Crystal	Space group	expt.	Functional	Remark	Result
Sm4SrBaO8	Pmc2_1, #26	-	HSE06	4f levels left out	theoretical smallest direct band-gap energy Eg,dir 4.74 eV; theoretical Eg^SOC 4.73 eV
Li3Zn2F7	Cmc21	-	r²SCAN	-	theoretical smallest direct band-gap energy Eg,dir 5.20 eV
Lu4Ba3O9	R32, #155	Lu4Ba3O9 (R3): band gap 5.64 eV (powder, diffuse reflectance)	r2SCAN0	-	theoretical smallest direct band-gap energy Eg,dir 5.76 eV; density 8.11 g/cm^3; energy above the convex hull of competing phases 10 meV per atom
ScNa3Br6	P-31c, #163	-	HSE06	-	theoretical smallest direct band-gap energy Eg,dir 4.87 eV; theoretical Eg^SOC 4.70 eV; density 3.21 g/cm^3; energy above the convex hull of competing phases 0 meV per atom
CdMgSe2	Pna2_1, #33	-	HSE06	-	theoretical smallest direct band-gap energy Eg,dir 2.64 eV
Mo2AlKO8	P-3m1, #164	density 3.4 g/cm³ (X-ray density)	HSE06	-	theoretical smallest direct band-gap energy Eg,dir 5.60 eV; theoretical Eg^SOC 5.59 eV; density 3.32 g/cm^3; energy above the convex hull of competing phases -22 meV per atom
Zr3O3N2	Cmcm, #63	-	HSE06	-	theoretical smallest direct band-gap energy Eg,dir 4.22 eV; theoretical Eg^SOC 4.09 eV
wurtz-stannite HgCu2SiSe4	-	-	HSE06	-	theoretical smallest direct band-gap energy Eg,dir 1.05 eV
zircon-type VScO4	-	optical gap 3.49 eV (77 K, lowest band of the luminescence excitation spectrum)	r2SCAN+rVV10	-	theoretical smallest direct band-gap energy Eg,dir 3.02 eV
TlLaSe2	R-3m	-	HSE06	-	theoretical smallest direct band-gap energy Eg,dir 2.68 eV
Cd2MgS3	Imm2, #44	-	HSE06	-	theoretical smallest direct band-gap energy Eg,dir 2.82 eV
ZnLi2SiTe4	I-42m, #121	-	r²SCAN	-	theoretical smallest direct band-gap energy Eg,dir 1.34 eV
Sr4BaO5	R-3m, #166	-	HSE06	-	theoretical smallest direct band-gap energy Eg,dir 4.22 eV
Tl2Se3	Cc, #9	-	HSE06	-	theoretical smallest direct band-gap energy Eg,dir 1.51 eV
Fe2O5P	C2/c, #15	-	r2SCAN+U	-	theoretical smallest direct band-gap energy Eg,dir 0.60 eV
Al3CoO6	R3, #146	-	HSE06	-	theoretical smallest direct band-gap energy Eg,dir 4.82 eV
Ba2NdAlO5	P21	-	HSE06	4f levels left out	theoretical smallest direct band-gap energy Eg,dir 5.39 eV
Ga5La3O12	Ia-3d, #230	-	HSE06	-	theoretical smallest direct band-gap energy Eg,dir 4.77 eV; theoretical Eg^SOC 4.76 eV; density 6.28 g/cm^3; energy above the convex hull of competing phases -10 meV per atom
Ge3SiO8	P3_221, #154	-	HSE06	-	theoretical smallest direct band-gap energy Eg,dir 5.88 eV
Sb2AsS2	C2/m, #12	-	r2SCAN+rVV10	-	theoretical smallest direct band-gap energy Eg,dir 0.55 eV
rutile SnO2	P42/mnm	band gap 3.6 eV (tetragonal)	HSE06	-	theoretical smallest direct band-gap energy Eg,dir 2.84 eV
Cu2AgPS4	I-4, #82	-	HSE06	-	theoretical smallest direct band-gap energy Eg,dir 2.18 eV
Sn3SrTe4	P4/mmm, #123	-	HSE06	-	theoretical smallest direct band-gap energy Eg,dir 0.53 eV; theoretical Eg^SOC 0.27 eV
Sm2Ge2O7	C2/m	-	HSE06	4f levels left out	theoretical smallest direct band-gap energy Eg,dir 5.77 eV; theoretical Eg^SOC 5.77 eV